As2Ga3N5 (I-4m2, tetragonal) was studied in r²SCAN, where its DOS near EF (about ±0.2 eV) equals 0.307 states/eV per atom.
AlIrTi (P3m1, trigonal) was studied in PBE, where its DOS near EF (about ±0.2 eV) equals 1.047 states/eV per atom, its mean Fermi speed equals 2.544 10⁵ m/s, its arithmetic mean of the Voigt and Reuss shear moduli equals 53.62 GPa, its isotropic Young's modulus in the Voigt–Reuss–Hill (VRH) scheme equals 144.9 GPa, its elastic tensor component C11 equals 268.4 GPa and its elastic tensor component C12 equals 87.16 GPa.
B1 cerium monosulfide was studied in LDA (remark: doubtful), where its DOS near EF (about ±0.2 eV) equals 2.178 states/eV per atom.
A nanosheet of SeSnTe was studied in WC, where its DOS near EF (about ±0.2 eV) equals 0.339 states/eV per atom.
GaMo3SnZr3 (R3, rhombohedral) (+0.75% [1-100] uniaxial strain) was studied in LDA, where its DOS near EF (about ±0.2 eV) equals 1.081 states/eV per atom, its energy relative to the unstrained structure equals -0.064 meV/atom and its tension-positive uniaxial stress equals 0.772 GPa.
CeH6Sr (R-3m, rhombohedral) was studied in PBEsol (remark: doubtful), where its DOS near EF (about ±0.2 eV) equals 0.339 states/eV per atom and its degree of spin polarisation around EF equals 58.07 %.
CaPt5 (P6/mmm, hexagonal) was studied in PBE, where its DOS near EF (about ±0.2 eV) equals 0.614 states/eV per atom.
Co3GeRuSi3 (R3, rhombohedral) (+1.6% [11-20] uniaxial strain) was studied in PBE, where its DOS near EF (about ±0.2 eV) equals 0.582 states/eV per atom, its degree of spin polarisation around EF equals -54.86 %, its maximum site-projected spin moment equals 0.311 μB, its energy relative to the unstrained structure equals 2.229 meV/atom and its tension-positive uniaxial stress equals 3.606 GPa.
AlC2SiTa4 (Pm, monoclinic) (at p = 20 GPa) was studied in PBE, where its DOS near EF (about ±0.2 eV) equals 0.340 states/eV per atom.
Hf2Nb3 (Fmmm, orthorhombic) ((100) biaxial strain, ε = +1.5%) was studied in LDA, where its DOS near EF (about ±0.2 eV) equals 1.579 states/eV per atom.
AuCdSb (F-43m, cubic) (+1.2% [001] uniaxial strain) was studied in PBE, where its DOS near EF (about ±0.2 eV) equals 0.305 states/eV per atom, its mean Fermi speed equals 8.844 10⁵ m/s, its energy relative to the unstrained structure equals 0.294 meV/atom and its tension-positive uniaxial stress equals 0.372 GPa.
MnNiPdPt (Pmmm, orthorhombic) was studied in PBEsol, where its DOS near EF (about ±0.2 eV) equals 0.947 states/eV per atom, its mean Fermi speed equals 3.083 10⁵ m/s, its degree of spin polarisation around EF equals 7.07 % and its maximum site-projected spin moment equals 3.414 μB.
TiWRuAl2 (I4mm) (+2% uniaxial strain along [100], other dimensions held) was studied in r²SCAN, where its DOS near EF (about ±0.2 eV) equals 0.683 states/eV per atom and its tension-positive uniaxial stress equals 4.773 GPa.
Mo6O (P-31m, trigonal) was studied in WC, where its DOS near EF (about ±0.2 eV) equals 0.897 states/eV per atom.
Within LDA (VWN), FeNi (Pmmn, orthorhombic) ((001) biaxial strain, ε = +2%) is found to have a DOS near EF (about ±0.2 eV) of 0.996 states/eV per atom, a mean Fermi speed of 2.607 10⁵ m/s, a degree of spin polarisation around EF of -49.80 % and a maximum site-projected spin moment of 2.489 μB. Experiment gives unstrained FeNi (alloy, Fm-3m) an ordered moment of 2.6 μB (for Fe, neutron diffuse scattering).
CoFeS2 (Imm2, orthorhombic) was studied in PBEsol, where its DOS near EF (about ±0.2 eV) equals 0.759 states/eV per atom.